Simulation summary

CuO₃V (#204)
functional: r2SCAN
rigidity modulus: 110 GPa
Young modulus: 287 GPa
Poisson's coefficient ν: 0.30
density ρ: 5.74 g/cm³
hydrostatic bulk modulus: 242 GPa
Ranganathan–Ostoja-Starzewski anisotropy index: 0.25

VZn₇ (#225)
functional: r2SCAN
rigidity modulus: 39.5 GPa
Young modulus: 103 GPa
Poisson's coefficient ν: 0.30
density ρ: 7.44 g/cm³
hydrostatic bulk modulus: 87.6 GPa
Ranganathan–Ostoja-Starzewski anisotropy index: 1.1

AgCaCuGe₂ (#119)
functional: r2SCAN
rigidity modulus: 36.5 GPa
Young modulus: 95.0 GPa
Poisson's coefficient ν: 0.30
density ρ: 6.28 g/cm³
hydrostatic bulk modulus: 79.0 GPa
Ranganathan–Ostoja-Starzewski anisotropy index: 0.30

AlFe (#166)
functional: r2SCAN
rigidity modulus: 67.4 GPa
Young modulus: 173 GPa
Poisson's coefficient ν: 0.29
density ρ: 5.23 g/cm³
hydrostatic bulk modulus: 134 GPa
Ranganathan–Ostoja-Starzewski anisotropy index: 0.15
lab value: AlFe (B2, Pm-3m): Young's modulus = 250 GPa (polycrystal, typical value for 40-49 at.% Al), density = 5.5 g/cm³, bulk modulus = 150 GPa

HfInO₆Ta (#163)
functional: r2SCAN
rigidity modulus: 83.8 GPa
Young modulus: 217 GPa
Poisson's coefficient ν: 0.30
density ρ: 8.53 g/cm³
hydrostatic bulk modulus: 169 GPa
Ranganathan–Ostoja-Starzewski anisotropy index: 0.30

GaRuY₂ (#123)
functional: r2SCAN
rigidity modulus: 44.5 GPa
Young modulus: 115 GPa
Poisson's coefficient ν: 0.29
density ρ: 6.80 g/cm³
hydrostatic bulk modulus: 88.2 GPa
Ranganathan–Ostoja-Starzewski anisotropy index: 0.22

Hf₃Rh₂Zn₃ (#189)
functional: r2SCAN
rigidity modulus: 43.3 GPa
Young modulus: 117 GPa
Poisson's coefficient ν: 0.35
density ρ: 11.1 g/cm³
hydrostatic bulk modulus: 133 GPa
Ranganathan–Ostoja-Starzewski anisotropy index: 0.82

InLa₉Sn₂ (#123)
functional: r2SCAN
rigidity modulus: 24.5 GPa
Young modulus: 60.9 GPa
Poisson's coefficient ν: 0.24
density ρ: 6.84 g/cm³
hydrostatic bulk modulus: 39.4 GPa
Ranganathan–Ostoja-Starzewski anisotropy index: 0.30

F₆Mn₂Zn (#58)
functional: r2SCAN+U
rigidity modulus: 20.6 GPa
Young modulus: 55.2 GPa
Poisson's coefficient ν: 0.34
density ρ: 4.00 g/cm³
hydrostatic bulk modulus: 47.3 GPa
Ranganathan–Ostoja-Starzewski anisotropy index: 1.9

B₆Mo₂Ta₃ (#65)
functional: r2SCAN
rigidity modulus: 207 GPa
Young modulus: 509 GPa
Poisson's coefficient ν: 0.23
density ρ: 11.7 g/cm³
hydrostatic bulk modulus: 314 GPa
Ranganathan–Ostoja-Starzewski anisotropy index: 0.18

LaP₂Ru₂ (#139)
functional: r2SCAN
rigidity modulus: 68.5 GPa
Young modulus: 174 GPa
Poisson's coefficient ν: 0.27
density ρ: 7.53 g/cm³
hydrostatic bulk modulus: 112 GPa
Ranganathan–Ostoja-Starzewski anisotropy index: 1.6
lab value: bulk modulus = 105 GPa (ThCr2Si2-type tetragonal (uncollapsed), single crystal, high-pressure single-crystal x-ray diffraction)

Au₄Pd₃Ti₂ (#12)
functional: r2SCAN
rigidity modulus: 57.2 GPa
Young modulus: 155 GPa
Poisson's coefficient ν: 0.35
density ρ: 13.9 g/cm³
hydrostatic bulk modulus: 177 GPa
Ranganathan–Ostoja-Starzewski anisotropy index: 1.0